Computed values

1. CoNi2Cu3Sn2 intermetallic in No. 6, +1.5% uniaxial strain along [100]: DFT-PBEsol mean atomic volume 13.0 Å3/atom
2. half-Heusler NiErSb in No. 216, -2.25% biaxial strain in the (001) plane: DFT-PBEsol mean atomic volume 19.7 Å3/atom [experimental value: unstrained NiErSb (F-43m): volume = 20.55 Å³/atom (diffraction)]
3. B2AsSb in No. 156: DFT-PBE (remark: without LO-TO splitting) highest-frequency Γ mode without LO–TO splitting 651 1/cm
4. NiCu in Fdd2: LAK (remark: doubtful: it includes the strain energy of another functional's geometry) formation energy per atom 0.12 eV per atom